First-principles data

We ran r2SCAN+rVV10 on rhombohedral CsI4Mo (R3m) and found that its atomic volume is 42.4 Å3/atom.
We ran r2SCAN+U on tetragonal CrF3Rb (P4/mbm) and found that its magnetic moment is 0.00 μB per atom.
When Sm4Mg14Ni3Cd3 (Pm) is calculated with a learned potential, on a structure that the potential relaxed and DFT didn't, the mean atomic volume of the structure optimised with a machine-learned potential and not with DFT is 22.22 Å3/atom, the energy of formation ΔEf from a machine-learned interatomic potential at the geometry optimized with that potential rather than DFT is -0.151 eV per atom and the energy relative to competing phases from a machine-learning potential, on a geometry optimized with the potential but not with DFT is 31 meV per atom.
We ran r2SCAN+rVV10 on orthorhombic BLi5O4 (Pmmn) and found that its formation energy is -2.27 eV per atom.
We ran r2SCAN+rVV10 on tetragonal F2OTl4 (I-42d) and found that its ρ is 8.86 g cm⁻³, its energy relative to the most stable decomposition products is 81 meV per atom and its E_coh is 3.29 eV per atom.
When hexagonal GaHfPd (P-62c) is calculated with PBE, the atomic volume is 17.4 Å3/atom. When it is measured, the volume is 16.99 Å³/atom (293 K, diffraction).
We ran r2SCAN+D4 on trigonal NbSe2 (P-3m1) and found that its atomic volume is 23.2 Å3/atom. As measured, NbSe2 (P-6m2) has a volume of 21.56 Å³/atom (diffraction).
We ran r2SCAN+U on trigonal AgCrKO4 (P-3m1) and found that its formation energy is -1.54 eV per atom.